- Cs2TeI2Cl4 in #12: r²SCAN+rVV10 (remark: without LO-TO splitting) highest Γ-point phonon frequency 259 1/cm
- cubic Sc2O3 in #206: r2SCAN meta-GGA (remark: without LO-TO splitting) highest Γ-point phonon frequency 667 1/cm [experiment: highest zone-centre phonon = 669 cm⁻¹ (powder, Raman)]
- Na5Si(PO4)3 in #155: DFT (PBEsol) (remark: without LO-TO splitting) highest Γ-point phonon frequency 1146 1/cm
- rutile TiO2: DFT (PBEsol) (remark: without LO-TO splitting) highest Γ-point phonon frequency 795 1/cm [experiment: highest zone-centre phonon = 826 cm⁻¹ (rutile, Raman-active B2g mode)]
- Rb2PdAs2 in #63: r²SCAN+rVV10 (remark: without LO-TO splitting) highest Γ-point phonon frequency 289 1/cm
- Cu2AlRhO4 in #12: r2SCAN meta-GGA (remark: without LO-TO splitting) highest Γ-point phonon frequency 718 1/cm
- ZrAuTl in #216: r2SCAN meta-GGA (remark: without LO-TO splitting) highest Γ-point phonon frequency 164 1/cm
- ZnCN2 in #122: r²SCAN+rVV10 (remark: without LO-TO splitting) highest Γ-point phonon frequency 2110 1/cm
- PbSnCl4 in #11: r²SCAN+rVV10 (remark: without LO-TO splitting) highest Γ-point phonon frequency 240 1/cm
- CsAuP in C2/m: r²SCAN+rVV10 (remark: without LO-TO splitting) highest Γ-point phonon frequency 394 1/cm
- LiBF4 in Cmcm: r2SCAN meta-GGA (remark: without LO-TO splitting) highest Γ-point phonon frequency 1170 1/cm
- Rb2NaLuF6 in #225: r2SCAN meta-GGA (remark: without LO-TO splitting) highest Γ-point phonon frequency 512 1/cm